We ran HSEsol on cubic LuOH (F4̄3m) and found that its calculated band gap is 4.89 eV. When monoclinic C₁₈H₈N₄O₂ (P2₁/c) (at 2 GPa) is calculated with DSH, the calculated band gap is 2.71 eV. When trigonal TiZrVS₆ (P3m1) is calculated with DFT (LDA), the calculated band gap is 0.00 eV. We ran r2SCAN+SOC on tetragonal Li₂BaCrO₄ (I4̄2m) (spins up-up-down-down) and found that its calculated band gap is 1.72 eV. When orthorhombic V₃SnC (Cmcm) is calculated with DFT-r2SCAN, the calculated band gap is 0.00 eV. We ran AM05 on rhombohedral Sc₆WO₁₂ (R3̄) (-1% uniaxial strain along [1-100]) and found that its calculated band gap is 3.25 eV. We ran DFT-r2SCAN on rhombohedral Ta₃WB₃ (R3m) (at 12 GPa) and found that its calculated band gap is 0.00 eV. When monoclinic Rb₂AsGeH (P2₁/m) is calculated with GW (G0W0 from r2SCAN), the calculated band gap is 1.33 eV. When MnCo2B4 (Immm) (spins parallel) is calculated with HISS, the calculated band gap is 0.00 eV. We ran DFT-HSE06 on orthorhombic PtSeO₄ (Cmcm) and found that its calculated band gap is 1.60 eV. We ran DFT-PBEsol on trigonal Cu₂Al₃ (P3̄m1) and found that its calculated band gap is 0.00 eV. We ran DFT-PBEsol on tetragonal ZrTl₂ (I4₁/amd) and found that its calculated band gap is 0.00 eV. When Y6AsP4Bi (C2/m) (+0.8% uniaxial strain along [001]) is calculated with DFT-HSE06, the calculated band gap is 0.00 eV. When rhombohedral KAg₂AsCl₆ (R3) (on the lattice of KAg2SbCl6) is calculated with DFT-HSE06, the calculated band gap is 4.01 eV. We ran DD-RSH-CAM on monoclinic Ti₂P₂O₉ (P2₁/c) (+1.6% uniaxial strain along [010]) and found that its calculated band gap is 7.36 eV. When CsHgNO3Cl2 (P63/mmc) is measured, the band gap is 3.1 eV. When CsHgNO3Cl2 (P63/mmc) is calculated with SG4 (remark: doubtful: it relaxed to a cell whose proportions differ from the given one's by over 8%), the calculated band gap is 2.81 eV. When PbCdSn4S6 (P2/m) (at 6 GPa) is calculated with DFT-r2SCAN, the calculated band gap is 0.00 eV. We ran HSE12s on Hf4FeZn3 (P4/mmm) (spins ferromagnetic) and found that its calculated band gap is 0.00 eV. When orthorhombic Ti₄PtNiAl₆ (Imm2) (-0.5% biaxial strain in the (001) plane) is calculated with mBEEF, the calculated band gap is 0.00 eV. When trigonal Zn₄Hg₂S₅Se (P3m1) is calculated with DFT-PBEsol, the calculated band gap is 0.00 eV. Experimentally, unstrained Nb3Sn (A15, Pm-3n) has a band gap of 0 eV (a metal, no gap). When A15 Nb₃Sn (-1% biaxial strain in the (110) plane) is calculated with DFT-HSE06, the calculated band gap is 0.00 eV. We ran SCAN0 on high-temperature BaSiO₃ (+2.4% biaxial strain in the (001) plane, other dimensions held) and found that its calculated band gap is 7.14 eV. Experimentally, HfS2 (P-3m1) has a band gap of 1.96 eV (indirect). When 1T-HfS2 (P-3m1) is calculated with HSEsol, the calculated band gap is 1.87 eV. We ran DFT-PBEsol on In4Al3P2As5 (R3m) and found that its calculated band gap is 0.42 eV.